Crystal	Space group	Case	Theory	Remark	Highest zone-center phonon [cm⁻¹]	measured
stannite Cu2ZnGeSe4	I-42m	-	PBEsol	without LO-TO splitting	261	-
Mg2Pb	Fm-3m	-	LDA	without LO-TO splitting	212	-
AlBPSb	P3m1	-	PET-OMAD-S (machine-learned potential)	without LO-TO splitting	653	-
Pt2CuAl	P3m1	-	EAM (force field)	without LO-TO splitting	277	-
TiAgAl	I4mm	-	MACE-MPA-0 (machine-learned potential)	without LO-TO splitting	297	-
6H-SiC	-	relaxed from P63mc polymorph 1	PBEsol	without LO-TO splitting	931	SiC (3C (zinc blende), F-43m): highest zone-centre phonon 797.5 cm⁻¹ (292 K, FTIR reflectance)
ZnO	F4̄3m	-	PBEsol	without LO-TO splitting	384	ZnO (P63mc): highest zone-centre phonon 552 cm⁻¹ (the silent B1 mode, at 10 K, by inelastic neutron scattering, on a single crystal)
Ga₃P₂Sb	I4̄m2	-	PET-OMAD-S (machine-learned potential)	without LO-TO splitting	336	Ga3P2Sb (alloy, F-43m): highest zone-centre phonon 335 cm⁻¹ (film, Raman scattering)
AuCd-type MoIr	-	-	PET-OMAD-S (machine-learned potential)	without LO-TO splitting	233	-
NbMo	Pm-3m	-	PBE	without LO-TO splitting	248	-
VC₂	P6/mmm	in the unit cell of VB₂	PET-OMat-S (machine-learned potential)	without LO-TO splitting	387	-
cubic Rb₂S	-	+2.4% isotropic strain within the (110) plane	PBEsol	without LO-TO splitting	146	-
ordered Cd₀.₅Hg₀.₅Te	P4̄m2	-	PET-OMAD-S (machine-learned potential)	without LO-TO splitting	146	-
MgHg₂Te₃	I4̄m2	-	PBE	without LO-TO splitting	245	-
TiTaVAl₅	P4/mmm	-	PBEsol	without LO-TO splitting	351	-
AgAlO₂	P6₃/mmc	P = 4 GPa	PBEsol	without LO-TO splitting	801	AgAlO2 (3-layer polytype, R-3m) at ambient pressure: highest zone-centre phonon 711 cm⁻¹ (powder, Raman)
L10 NiCu	-	-	EAM (force field)	without LO-TO splitting	302	-
zinc-blende AlAs	F4̄3m	+0.75% isotropic strain within the (110) plane	PBE	without LO-TO splitting	343	unstrained AlAs (zinc blende, F-43m): highest zone-centre phonon 363 cm⁻¹ (Raman)
alpha-Hf	-	-	PET-OMAD-S (machine-learned potential)	without LO-TO splitting	116	-
NiCuGa	P3m1	-	PBEsol	without LO-TO splitting	259	-
wurtzite GaN	P6₃mc	uniaxial strain ε = -3% along [0001]	PBEsol	without LO-TO splitting	702	unstrained GaN (P63mc): highest zone-centre phonon 692 cm⁻¹ (300 K, inelastic x-ray scattering)
ordered In₀.₅Ga₀.₅N	P4̄m2	-	PET-OMat-S (machine-learned potential)	without LO-TO splitting	589	-
GaBP2	P-4m2	at 1.5 GPa	PBEsol	without LO-TO splitting	683	-
c-BAs	-	-	PBEsol	without LO-TO splitting	693	highest zone-centre phonon 697.7 cm⁻¹ (zinc blende, single crystal, Raman spectroscopy)